Co₂Na₇O₆ (C2/c, monoclinic)
functional: r2SCAN0
net spin moment: 0.07 μB per atom

Na2Te (Fm-3m), on the r2SCAN+rVV10 structure
functional: G₀W₀@HSE06
theoretical band gap: 4.11 eV

Cd₃Cs₂Te₄ (Ibam, orthorhombic), on the r2SCAN+rVV10 structure
functional: an optimally tuned hybrid with spin-orbit coupling
theoretical direct band gap: 2.78 eV
observed: band gap = 2.45 eV (single crystal, direct, undoped)

B₆P (boron subphosphide) (R3̄m, rhombohedral)
functional: r2SCANh
average volume per atom: 8.7 Å3/atom

zinc blende mercury(II) selenide (F4̄3m, cubic)
functional: r2SCAN0
B0: 55 GPa
observed: bulk modulus = 51.7 GPa (zincblende)

Ta3N5 (Cmcm)
functional: optB86b-vdW
ΔEf: -1.20 eV atom⁻¹
observed: formation enthalpy = -849.8 kJ/mol (powder, high-temperature oxide melt drop solution calorimetry)

Pb₄V₂O₂₁Se₆ (Fdd2, orthorhombic)
functional: HSE06+D3
lattice parameter a: 12.229 Å
length of lattice vector b: 24.678 Å
c-axis length: 12.916 Å
observed: a = 12.215, b = 25.029, c = 13.015 Å (296 K, diffraction, on the paper's own axes)

cubic V₄GaS₈
functional: BEEF-vdW
ΔEf: -0.93 eV atom⁻¹

CdNa₂Ge₂S₆ (Cc, monoclinic)
functional: DFT-r2SCAN
average volume per atom: 24.4 Å3/atom
observed: volume = 23.99 Å³/atom (296 K, diffraction)

TbFeO₃ (terbium orthoferrite) (Pnma, orthorhombic)
functional: revPBE
ΔEf: -2.27 eV atom⁻¹
observed: formation enthalpy = -1372 kJ/mol (298.15 K, solid-state electrochemical cells and DSC)

MnPS₃ (manganese thiophosphate) (C2/m, monoclinic)
functional: OFR2
m_spin(Mn): 4.20 μB
observed: ordered moment = 4.43 μB (for Mn, by neutron diffraction)

orthorhombic strontium hafnium oxide (Pnma, orthorhombic), on the r2SCAN structure
functional: DFT-HSE06
theoretical band gap: 5.81 eV
observed: SrHfO3 (Pnma): band gap = 6.1 eV (film, spectroscopic ellipsometry)

Ga₄Pb₄GeS₁₂ (P4̄2₁c, tetragonal)
functional: vdW-DF3-opt2
theoretical direct band gap: 2.23 eV
observed: band gap = 2.28 eV (optical absorption edge)

ferroelectric lithium metatantalate
functional: DFT-PBEsol
lattice parameter a: 5.140 Å
c-axis length: 13.772 Å
observed: a = 5.151, c = 13.773 Å (single crystal, 298 K, near-stoichiometric composition)

terbium iron garnet (TbIG)
functional: vdW-DF2
elastic modulus C33: 225 GPa
elastic modulus C44: 64.6 GPa
elastic modulus C66: 64.6 GPa

KSi₂P₃ (C2/c, monoclinic)
functional: optB88-vdW
lattice parameter a: 10.211 Å
length of lattice vector b: 10.211 Å
c-axis length: 21.047 Å
β: 96.97 degrees

Pd2HfGa (Fm-3m)
functional: DFT-r2SCAN
ΔEf: -0.74 eV atom⁻¹

YbP (Fm-3m)
functional: r2SCAN+D3
m_spin(Yb): 0.53 μB
observed: ordered moment = 0.79 μB (for Yb)

rutile magnesium difluoride
functional: r2SCAN+rVV10
theoretical band gap: 8.06 eV
observed: band gap = 12.0 eV

double perovskite NbInCa₂O₆
functional: r2SCAN0
high-frequency dielectric constant: 3.92

Sn₃HgCs₂S₈ (P2₁2₁2₁, orthorhombic)
functional: LAK
lattice parameter a: 7.844 Å
length of lattice vector b: 12.614 Å
c-axis length: 18.339 Å
observed: a = 7.667, b = 12.341, c = 17.901 Å (293 K, diffraction, on the paper's own axes)

CuAg₃S₂ (I4₁/amd, tetragonal), on the r2SCAN structure
functional: LC-ωPBE
theoretical band gap: 5.63 eV
observed: optical gap = 1.05 eV (at room temperature, by diffuse reflectance, on a powder)

rutile tin(IV) oxide
functional: DFT-HSE06
lattice parameter a: 4.755 Å
c-axis length: 3.189 Å
observed: a = 4.735 Å (rutile)

mixed-valence perovskite AuCsBr₃, on the r2SCAN+rVV10 structure
functional: mBJ
theoretical direct band gap: 0.38 eV
observed: band gap = 1.6 eV (optical measurement)